We ran PBE0@PBE on an orthorhombic AlIn2P2Sb(010) slab (Imm2, orthorhombic) (10.6 Å film) and found that its calculated lowest direct bandgap is 1.966 eV.

We ran HSE06+D3(BJ) on the (110) surface of chalcopyrite CdGeAs2 (I-42d) (8.4 Å film) and found that its calculated lowest direct bandgap is 1.440 eV. As measured, bulk CdGeAs2 (I-42d) has a band gap of 0.53 eV (0 K).

We ran DFT (PBE) on the (11-20) surface of AgCuCl2 (P3m1) (3.9 Å film) and found that its calculated lowest direct bandgap is 1.416 eV.

When wurtzite AlAs (P63mc) is calculated with DFT (PBEsol), the calculated lowest direct bandgap is 1.706 eV. In experiments on AlAs (F-43m), the smallest direct gap is 3.13 eV (Gamma-Gamma).

We ran HSE06@PBE on the (10-10) surface of wurtzite ZnSe (P63mc) (13.8 Å film) and found that its calculated lowest direct bandgap is 2.634 eV. As measured, bulk ZnSe (P63mc) has a band gap of 2.87 eV (single crystal, 15 K, optical transmission).

When the (010) face of monoclinic HfZrO4 (HZO) (P21/m, monoclinic) (5.4 Å film) is calculated with DFT (PBEsol), the calculated lowest direct bandgap is 2.886 eV.

We ran DFT (PBE) on a trigonal Cd2SeTe(11-20) slab (P3m1, trigonal) (9.1 Å film) and found that its calculated lowest direct bandgap is 1.462 eV.

When an ultrathin sheet of rhombohedral BiSbTe2Se (R3m, rhombohedral) (2 layers) is calculated with LDA (VWN), the calculated lowest direct bandgap is 0.444 eV.

When SnO2 (P63mc) is calculated with DFT-LDA, the calculated lowest direct bandgap is 1.659 eV. In experiments on SnO2 (P42/mnm), the band gap is 3.7 eV (n-type).

When the (110) face of cubic AlN (aluminum nitride) (Fm-3m, cubic) (4.3 Å film) is calculated with r2SCAN meta-GGA (remark: doubtful: the gap is so narrow that the bands may be crossed or inverted), the calculated lowest direct bandgap is 0.062 eV. When AlN (F-43m) is measured, the smallest direct gap is 5.93 eV (film, spectroscopic ellipsometry).

When NaScSTe (R3m) is calculated with HSE06 hybrid DFT, the calculated lowest direct bandgap is 2.158 eV.

We ran PBE0@PBE on trigonal ZnMgO2 (P3m1, trigonal) and found that its calculated lowest direct bandgap is 4.339 eV. In experiments on ZnMgO2 (alloy, P63mc), the band gap is 4.5 eV (film).

When a monoclinic AlGaInN3(001) slab (P21, monoclinic) (9.8 Å film) is calculated with HSE06@PBE, the calculated lowest direct bandgap is 2.916 eV.

When an ultrathin sheet of 1T-germanium diiodide (4 layers) is calculated with PBE0@PBE, the calculated lowest direct bandgap is 3.393 eV. Experiment gives bulk GeI2 (P-3m1) a band gap of 2.59 eV (optical measurement).

We ran PBE+D3(BJ) on a trigonal Zn2SSe(11-20) slab (P3m1, trigonal) (5.9 Å film) and found that its calculated lowest direct bandgap is 2.787 eV.

We ran r2SCAN+rVV10 on an ultrathin sheet of β-vanadium(V) oxide (2 layers) and found that its calculated lowest direct bandgap is 2.031 eV. In experiments on bulk V2O5 (Pmmn), the smallest direct gap is 2.3 eV (powder, diffuse reflectance).

We ran SCAN on zinc blende aluminium phosphide (F-43m, cubic) and found that its calculated lowest direct bandgap is 3.912 eV. As measured, AlP (F-43m) has a smallest direct gap of 3.62 eV (zincblende, 298 K).

When a monoclinic Al2Si2O7(001) slab (C2/c, monoclinic) (8.8 Å film) is calculated with PBE0@PBE, the calculated lowest direct bandgap is 7.249 eV.

When an ultrathin sheet of rhombohedral antimony triselenide (2 layers) is calculated with HSE06 hybrid DFT, the calculated lowest direct bandgap is 0.682 eV. Measurements on bulk Sb2Se3 (Pnma) find a smallest direct gap of 1.22 eV.

When an ultrathin sheet of δ-gallium(II) selenide (P63mc, hexagonal) (1 layer) is calculated with HSE06@PBE, the calculated lowest direct bandgap is 2.943 eV. When GaSe (P63mc) is measured, the band gap is 2.3 eV (film, 3 layers, 77 K, scanning tunnelling spectroscopy).

We ran WC on the (010) surface of GaAl2P3 (Imm2) (11.6 Å film) and found that its calculated lowest direct bandgap is 1.694 eV.

When an ultrathin sheet of rhombohedral HfSSe (R3m, rhombohedral) (1 layer) is calculated with PBE0@PBE, the calculated lowest direct bandgap is 2.832 eV.

When Ga3Al2P5 (R3m) is calculated with HSE06+D3(BJ), the calculated lowest direct bandgap is 2.648 eV.

When an ultrathin sheet of orthorhombic Sn2AsBr (Pmn21, orthorhombic) (1 layer) is calculated with HSE06 hybrid DFT, the calculated lowest direct bandgap is 1.385 eV.